formula, space group, case, theory, remark, result, lab value
TiSi, -, "(010) film, about 8 Å thick, with Ta for the outermost Ti", DFT (PBEsol), -, mean NN distance 2.618 angstrom; separation of the outermost nuclei along the surface normal 6.413 angstrom; distance from a substituent to the closest unsubstituted atom of the slab 2.617 angstrom, -
ordered Ga0.8Al0.2P, "Imm2, no. 44", -, revPBE, doubtful, CBM effective mass 0.35 m₀, -
In3GaP2Sb2, Fmm2, -, DFT (PBEsol), -, V/N 28 Å^3/atom, -
CaF2-type AuIn2, -, "Ag_Au defect, 1/8 substitution", DFT (PBE), doubtful, average DOS within approximately ±0.4 eV of the Fermi level 0.332 states/eV per atom, -
2H-tungsten disulfide, -, "freestanding sheet, 3 monolayers", rev-vdW-DF2, -, E_vac − E_VBM 5.4 eV, "WS2 (R3m): ionisation energy = 5.74 eV (film, 1 layer)"
2H graphite (carbon), -, -, DFT-LDA, -, V/N 9 Å^3/atom, volume = 8.82 Å³/atom (diffraction)
rhombohedral iron(III) fluoride, -, "neutral Kr_i defect, periodic cell with 32 atoms", DFT (PBEsol), not the ground state; doubtful, total spin magnetic moment of the cell 40 Bohr magnetons; maximum site-projected spin moment 4.169 Bohr magnetons, -
CsRbAgSbCl6, "F-43m, no. 216", -, DFT (PBEsol), -, crystal density 3.752 g/cm3; mean NN distance 2.852 angstrom; unit-cell parameter a 10.54 angstrom; mean Cs–neighbor distance (12 nearest neighbors) 3.725 angstrom; mean Rb–neighbor distance (12 nearest neighbors) 3.725 angstrom, -